First-principles data

PBEsol gives thiospinel CuCo₂S₄ (at 2.5 gigapascals) (remark: without LO-TO splitting) a highest-frequency Γ mode without LO–TO splitting of 426 1/cm.

PBE predicts that LiAuO (I4/mmm) (remark: doubtful; without LO-TO splitting) has a highest-frequency Γ mode without LO–TO splitting of 533 1/cm.

rev-vdW-DF2 gives 1T-TiSe₂ (remark: without LO-TO splitting) a highest-frequency Γ mode without LO–TO splitting of 298 1/cm.

r2SCAN gives NaLi₂Bi₃S₆ (C2/m, No. 12) (under biaxial strain of -1.5% in the (010) plane) (remark: without LO-TO splitting) a highest-frequency Γ mode without LO–TO splitting of 268 1/cm.

SevenNet-0 (machine-learned potential) gives Ga₃AlAs₂Sb₂ (Pmm2, No. 25) (remark: without LO-TO splitting) a highest-frequency Γ mode without LO–TO splitting of 307 1/cm.

PBE+D3 predicts that luzonite-type In₀.₇₅Ga₀.₂₅As (P-43m, No. 215) (remark: doubtful; without LO-TO splitting) has a highest-frequency Γ mode without LO–TO splitting of 215 1/cm.

PET-OMat-S (machine-learned potential) gives ordered In₀.₇₅Ga₀.₂₅P (P-43m, No. 215) (remark: without LO-TO splitting) a highest-frequency Γ mode without LO–TO splitting of 316 1/cm.

MACE-MPA-0 (machine-learned potential) predicts that BiAlAsSb (R3m, No. 160) (remark: without LO-TO splitting) has a highest-frequency Γ mode without LO–TO splitting of 184 1/cm.

PET-OMat-S (machine-learned potential) predicts that Li₄AgInSn₂ (R-3m, No. 166) (remark: without LO-TO splitting) has a highest-frequency Γ mode without LO–TO splitting of 329 1/cm.

PBEsol gives ZnCo (Pm-3m) (remark: without LO-TO splitting) a highest-frequency Γ mode without LO–TO splitting of 272 1/cm.

GFN1-xTB (tight binding) gives Ga₂AlP₃ (I-4m2, No. 119) (under biaxial strain of -2.4% in the (001) plane, other dimensions fixed) (remark: without LO-TO splitting) a highest-frequency Γ mode without LO–TO splitting of 418 1/cm.

PBEsol predicts that Li₂TaNbO₆ (R-3, No. 148) (uniaxially strained by -1.2% along [0001]) (remark: without LO-TO splitting) has a highest-frequency Γ mode without LO–TO splitting of 896 1/cm.

PBEsol+D3 gives Ca₃PbF₈ (Pm-3m, No. 221) (remark: without LO-TO splitting) a highest-frequency Γ mode without LO–TO splitting of 399 1/cm.

MACE-MPA-0 (machine-learned potential) gives ZrNbCSi (R3m, No. 160) (remark: without LO-TO splitting) a highest-frequency Γ mode without LO–TO splitting of 467 1/cm.

PBEsol gives W₂MoSi₆ (C222, No. 21) (under biaxial strain of +1.2% in the (100) plane) (remark: without LO-TO splitting) a highest-frequency Γ mode without LO–TO splitting of 407 1/cm.

GFN1-xTB (tight binding) predicts that Ga₄AlNAs₄ (R3m, No. 160) (remark: without LO-TO splitting) has a highest-frequency Γ mode without LO–TO splitting of 434 1/cm.

PBE predicts that ordered InP₀.₅As₀.₅ (P3m1, No. 156) (remark: without LO-TO splitting) has a highest-frequency Γ mode without LO–TO splitting of 288 1/cm.

PBE gives Ga2AsBi (P-4m2) (-2.25% biaxial strain in the (110) plane) (remark: without LO-TO splitting) a highest-frequency Γ mode without LO–TO splitting of 218 1/cm.

r2SCAN predicts that YSc₂In₂N₅ (Immm, No. 71) (remark: without LO-TO splitting) has a highest-frequency Γ mode without LO–TO splitting of 607 1/cm.

vdW-DF-C09 predicts that SrGa₂P₂ (P6₃/mmc, No. 194) (remark: without LO-TO splitting) has a highest-frequency Γ mode without LO–TO splitting of 315 1/cm.

PET-OMat-S+D3(BJ) (machine-learned potential) gives zinc-blende CdTe (F-43m) (on the lattice of HgTe) (remark: without LO-TO splitting) a highest-frequency Γ mode without LO–TO splitting of 136 1/cm. In experiments on unstrained CdTe (F-43m), the highest zone-centre phonon is 141 cm⁻¹ (Raman scattering).

r2SCAN predicts that hcp Rh (P63/mmc) (remark: without LO-TO splitting) has a highest-frequency Γ mode without LO–TO splitting of 245 1/cm.

PBE predicts that B19 TiPd (Pmma, No. 51) (uniaxially strained by +4.5% along [010]) (remark: without LO-TO splitting) has a highest-frequency Γ mode without LO–TO splitting of 220 1/cm.

MACE-MPA-0 (machine-learned potential) gives rock salt LiH (uniaxially strained by +1.5% along [110]) (remark: without LO-TO splitting) a highest-frequency Γ mode without LO–TO splitting of 686 1/cm. In experiments on unstrained LiH (Fm-3m), the highest zone-centre phonon is 590.4 cm⁻¹ (zone-centre TO phonon).